Computed values

With PBEsol, we obtain for orthorhombic cesium lead bromide (space group Pnma) (uniaxial strain ε = +1% along [001]) a volume per atom of 36.8 Å³ per atom. Experiment gives unstrained CsPbBr3 (Pnma) a volume of 39.66 Å³/atom (293 K, diffraction).

Calculations on intermetallic Ti<sub>3</sub>Au<sub>2</sub>In (space group P4/mmm) with r2SCAN (remark: doubtful) yield a magnetization M of 0.45 μB per atom.

Calculations on OsTlBr6 (space group R-3m) with r2SCAN yield a magnetization M of 0.00 μB per atom.

With r2SCAN, we obtain for intermetallic WMo<sub>15</sub> (space group Pm-3m) a volume per atom of 15.6 Å³ per atom.

With PET-OMat-S (machine-learned potential), we obtain for the magnesium ruthenium iron oxide Mg<sub>2</sub>RuFeO<sub>6</sub> (space group R3) (R3 ordered phase, 23% dissimilar pairs) an energy relative to the R3 ordering with 100% unlike pairs of 2.567 meV/atom.

Calculations on MgCdS2 (space group P3m1) (+1% biaxial strain in the (10-10) plane) with PET-OMAD-S (machine-learned potential) yield a total energy per atom referenced to zero strain of 1.099 meV/atom and a mean in-plane stress (negative in compression) of 0.743 GPa.

Calculations on In<sub>2</sub>AlNAs<sub>2</sub> (space group P-3m1) with WC yield an enthalpy of formation of 0.08 eV/atom.

With r2SCAN, we obtain for Cs<sub>2</sub>CuAuCl<sub>2</sub>Br<sub>4</sub> (space group I4/mmm) (uniaxial strain ε = -2% along [100]) a total energy per atom referenced to zero strain of 0.911 meV/atom and a uniaxial tensile stress (negative in compression) of -0.456 GPa.

Calculations on C8H6Te2 (space group P21/c) with SOGGA11 (remark: doubtful) yield an electron effective mass of 2.87 m0.

With HSE06, we obtain for intermetallic Ta<sub>3</sub>NbRu<sub>2</sub> (space group C2/m) a density of states N(E) averaged over approximately E<sub>F</sub> ± 0.4 eV of 0.598 states/eV per atom.

Calculations on rock-salt InSe (space group Fm-3m) (at 1.5 GPa) with r2SCAN yield a volume per atom of 24.6 Å³ per atom.

With PET-OMat-S (machine-learned potential), we obtain for the hafnium zirconium nitride HfZr<sub>4</sub>N<sub>4</sub> (space group I4/m) a bulk modulus B of 205 GPa.

With PBEsol, we obtain for Sr4O3 (space group R-3m) (at 4 GPa) a density of states N(E) averaged over approximately E<sub>F</sub> ± 0.2 eV of 0.335 states/eV per atom.

With HSE06, we obtain for Ge<sub>4</sub>RuP<sub>4</sub> (space group P1) (uniaxial strain ε = -0.75% along [100]) a cell length a of 5.026 Å, a length of lattice vector b of 5.763 Å, a lattice parameter c of 6.328 Å, a mass per unit volume of 5.315 g/cc, a mean distance to the closest neighbouring atom of 2.333 Å and a shortest P–neighbor distance in the first coordination shell of 2.292 Å.

With LAK, we obtain for the titanium platinum nickel silicide Ti<sub>3</sub>Pt<sub>2</sub>NiSi<sub>3</sub> (space group P3m1) (uniaxial strain ε = +1% along [11-20]) a harmonic average of the effective mass of holes over crystal directions of 1.734 m0.

With r2SCAN, we obtain for Na<sub>2</sub>SnBrI<sub>3</sub> (space group I4mm) an electron effective mass of 0.17 m0.